Simulation summary

When orthorhombic Sr<sub>2</sub>CdAs<sub>2</sub> [Cmc2<sub>1</sub>] is calculated with HSE06+D3, the mean atomic volume is 27.2 A^3/atom. When Sr2CdAs2 (Cmc21) is measured, the volume is 28.52 Å³/atom (150 K, diffraction).
When monoclinic Cu<sub>2</sub>TiSe<sub>3</sub> [C2/m] is calculated with phonons at Γ and the response to a field (r2SCAN+rVV10), the static permittivity entered in the AMSET transport calculation is 22.5 and the effective polar phonon frequency in energy units is 27 meV.
When the (111) surface of DyGa3 [Pm-3m] is calculated with DFT (r2SCAN), the surface energy σ is 0.95 J/m^2.
We ran r2SCANh on Ca<sub>3</sub>Al<sub>2</sub>Ge<sub>3</sub>O<sub>12</sub> garnet and found that its mean atomic volume is 11.0 A^3/atom.
We ran DFT (r2SCAN) on tetragonal Sc<sub>4</sub>CoPt [I422] and found that its enthalpy of formation is -0.55 eV per atom.
When monoclinic Ag<sub>2</sub>CdSiTe<sub>3</sub>S [Cm] is calculated with an independent-particle absorption spectrum (r2SCAN, shifted to HSE06's gap), the calculated blueshift of the optical absorption onset from the electronic band gap is 0.29 eV, the birefringence at 589 nm is 0.260 and the 589 nm refractive index is 3.20.
We ran DFT (r2SCAN) on trigonal divanadium carbide [P-3m1] and found that its enthalpy of formation is -0.56 eV per atom. As measured, V2C (phase not stated) has a formation enthalpy of -147.28 kJ/mol (298 K).
We ran r2SCAN+rVV10 on monoclinic PbLa<sub>2</sub>Te<sub>4</sub> [C2/m] and found that its mean atomic volume is 39.7 A^3/atom.
When tetragonal Ti<sub>2</sub>NbSb [P4/mmm] is calculated with DFT (r2SCAN), the B<sub>0</sub> is 136 GPa.
We ran r2SCAN+rVV10 on orthorhombic Gd<sub>3</sub>ScO<sub>6</sub> [Cmc2<sub>1</sub>] and found that its highest longitudinal piezoelectric charge constant is 3.88 pC/N, its piezoelectric coefficient e<sub>33</sub> along the direction of its maximum is 0.45 C/m², its largest transverse piezoelectric stress coefficient e<sub>31</sub>,f of a film clamped in plane is 0.56 C/m², its hydrostatic charge constant (d<sub>h</sub>) is 0.3 pC/N, its minimum principal strain per unit electric field along the polar axis is -1.8 pC/N and its maximum shear piezoelectric coefficient is 8.1 pC/N.
When A-lanthana is calculated with r2SCAN+rVV10, the mean atomic volume is 16.2 A^3/atom. Measurements on La2O3 (Ia-3) find a volume of 18.62 Å³/atom (diffraction).
We ran r2SCAN+rVV10 on the rhombohedral InSb<sub>2</sub>Te<sub>4</sub>(0001) surface [R-3m] and found that its WF is 4.66 eV.